Computed values

formula; symmetry; case; method; remark; volume per atom [Å³/atom]; lab value
KVI₃; P6₃/mmc, no. 194; -; B3LYP; not the ground state; 42.2; -
AlBN₂; P3m1, no. 156; -; PET-OMat-S (machine-learned potential); -; 8.4; -
Ca₃EuSn₈; P-3m1, no. 164; -; PET-OMat-S (machine-learned potential); -; 30.8; -
1T-NbSe₂; -; uniaxial strain ∥ [1-100]: +1.5%; optPBE-vdW; -; 23.2; unstrained NbSe2 (P-6m2): volume = 22.24 Å³/atom (diffraction)
BaBO₃; P1, no. 1; P = 4.5 GPa; DFT-r2SCAN; -; 14.1; -
HgAg₂I₄; I-42m, no. 121; -; vdW-DF3-opt2; -; 36.4; HgAg2I4 (I-4): volume = 36.01 Å³/atom (diffraction)
HfZrMo4; F-43m; -; DFT-r2SCAN; -; 18.1; -
Ta₂CN; P3m1, no. 156; -3% isotropic strain within the (0001) plane; DFT-r2SCAN; -; 13.0; -
La₄AlPt₃Ge₄; C2, no. 5; -; DFT-r2SCAN; -; 23.3; -
RbCu₃S₂; C2/m, no. 12; -; DFT-r2SCAN; -; 18.6; -
ordered Ba₀.₂₅Sr₀.₇₅InN; I4mm, no. 107; -; r²SCAN+SOC; -; 21.6; -
Cu₂InBTe₂Se₂; P1, no. 1; -; DFT-HSE06; -; 23.3; -